Sn2S3Se (Imm2) / DFT-PBEsol / average volume per atom: 24.0 Å3/atom
LaAuZn2Ga (I4mm) / DFT-PBEsol / average volume per atom: 19.7 Å3/atom
ordered Mg₀.₇₅Hg₀.₂₅Te (#215) / DFT-PBEsol / average volume per atom: 33.7 Å3/atom
Na₂YBiO₄ (#10) / SevenNet-l3i5 (machine-learned potential) / average volume per atom: 14.9 Å3/atom
ordered W₀.₅Mo₀.₅ (#227) / DFT-PBEsol / average volume per atom: 15.5 Å3/atom
ordered HgS₀.₂Se₀.₈ (#82) / r2SCAN+D3(BJ)-ATM / average volume per atom: 28.4 Å3/atom
lanthanum diselenide (#71) / DFT-r2SCAN / average volume per atom: 29.8 Å3/atom
silver aluminum ditelluride (#31), under biaxial strain of +1.6% in the (100) plane / PET-OMat-S (machine-learned potential) / average volume per atom: 32.4 Å3/atom; vs expt.: unstrained AgAlTe2 (I-42d): volume 29.31 Å³/atom (diffraction)
CdSe (P3221) / HSE06+D3 (remark: doubtful) / average volume per atom: 25.4 Å3/atom; vs expt.: CdSe (P63mc): volume 28.05 Å³/atom (diffraction)
L12 Pt₃In (#221), under uniaxial strain of +0.75% in the [111] direction / DFT-r2SCAN / average volume per atom: 16.2 Å3/atom; vs expt.: unstrained Pt3In (Pm-3m): volume 15.86 Å³/atom (diffraction)
Rh₃PtAl₄ (#47), under an applied pressure of 1.5 GPa / DFT-PBEsol / average volume per atom: 13.3 Å3/atom
stannite CZGeS (#121) / rev-vdW-DF2 / average volume per atom: 19.1 Å3/atom
FePd2Cu (Fmmm) / DFT-r2SCAN / average volume per atom: 13.5 Å3/atom
carborundum (#187), under uniaxial strain of -3% in the [0001] direction / GFN1-xTB (tight binding) / average volume per atom: 15.5 Å3/atom; vs expt.: unstrained SiC (27-layer polytype, R3m): volume 10.34 Å³/atom (diffraction)
NaAuF2 (R-3m) / DFT-PBEsol / average volume per atom: 14.9 Å3/atom
Ti₂IrRhSb₂ (#115) / DFT-r2SCAN / average volume per atom: 19.1 Å3/atom
Heusler VCo₂Al / SevenNet-0 (machine-learned potential) / average volume per atom: 11.9 Å3/atom
AuPbAs (#156) / DFT-PBEsol / average volume per atom: 23.6 Å3/atom
Hf₂NbN (#65) / DFT-PBEsol / average volume per atom: 16.0 Å3/atom
W₄NbMo₃ (#8) / SevenNet-l3i5 (machine-learned potential) / average volume per atom: 16.2 Å3/atom
potassium aurate(III) (#12) / DFT-r2SCAN / average volume per atom: 16.7 Å3/atom; vs expt.: KAuO2 (Pmmm): volume 15.75 Å³/atom (diffraction)
ordered Hf₀.₅Zr₀.₅O₂ (#119), under biaxial strain of +1.5% in the (001) plane / DFT-r2SCAN / average volume per atom: 14.3 Å3/atom
ZrTi₂Pd (#123) / DFT-r2SCAN / average volume per atom: 17.7 Å3/atom
TaN (P63/mmc) / DFT-r2SCAN / average volume per atom: 10.7 Å3/atom; vs expt.: volume 9.89 Å³/atom (diffraction)